Computed values

Crystal & Space group & Case & Method & Result & expt. \\
\hline
CdAs$_{2}$Te$_{4}$ & #166 & - & r2SCAN meta-GGA & theoretical band gap 0.48 eV & - \\
full-Heusler SnNi$_{2}$Lu & - & - & r2SCAN meta-GGA & average volume per atom 15.9 Å³ per atom & volume = 15.97 Å³/atom (diffraction) \\
AuPt$_{3}$Pr$_{5}$ & #193 & - & r2SCAN meta-GGA & average volume per atom 26.2 Å³ per atom & - \\
Ga$_{3}$Co$_{4}$Ge & #146 & - & r2SCAN meta-GGA & ΔH$_{f}$ -0.12 eV/atom & - \\
TiFeRb$_{2}$O$_{4}$ & #36 & - & r2SCAN+U & ΔH$_{f}$ -2.31 eV/atom & - \\
YPtIn & Pnma & no spin & r2SCAN meta-GGA & modulus of rigidity 26 GPa; Young's modulus 73 GPa & - \\
SnAlRh$_{4}$Mn$_{2}$ & #123 & - & r2SCAN meta-GGA & magnetic moment 1.16 μB per atom & - \\
TlLiO$_{2}$ & #92 & - & r2SCAN meta-GGA & magnetic moment 0.00 μB per atom & - \\
Rh$_{3}$Gd$_{7}$ & #186 & - & r2SCAN meta-GGA & mass density 8.88 g cm⁻³; ΔE vs. competing phases -11 meV atom⁻¹; cohesive energy of the solid 5.01 eV/atom; DOS at E$_{F}$ 0.78 per eV per atom & - \\
AlThSi & #187 & - & r2SCAN meta-GGA & ΔH$_{f}$ -0.59 eV/atom & - \\
bismuth cobaltite (BiCoO$_{3}$) & #62 & - & PBEsol+DMFT at 600 K & spectral weight on magnetic ions normalised to the total at the poorer edge of the DMFT energy gap, assigned 0 if there is no gap or a broad band sets it 63 %; DMFT average long-lived local moment per Co atom 3.7 μB & - \\
Ni$_{2}$YB$_{2}$ & #15 & - & r2SCAN meta-GGA & mass density 6.30 g cm⁻³; ΔE vs. competing phases -39 meV atom⁻¹; cohesive energy of the solid 5.76 eV/atom; DOS at E$_{F}$ 0.44 per eV per atom & - \\
rock-salt-derived NbMg$_{2}$N$_{3}$ & #12 & - & r2SCAN meta-GGA & theoretical min. direct gap 1.56 eV & - \\
Al$_{2}$CoLa & #63 & - & r2SCAN meta-GGA & incompressibility 73 GPa & - \\
tin (Sn) & #63 & - & DFT (PBE) & ΔH$_{f}$ 0.07 eV/atom & Sn (α, cubic, Fd-3m): formation enthalpy = -2 kJ/mol, or -0.021 eV/atom (relative to β-Sn) \\
Na3AlF6 & P21/c & - & HSE06 hybrid DFT & theoretical band gap 9.53 eV & - \\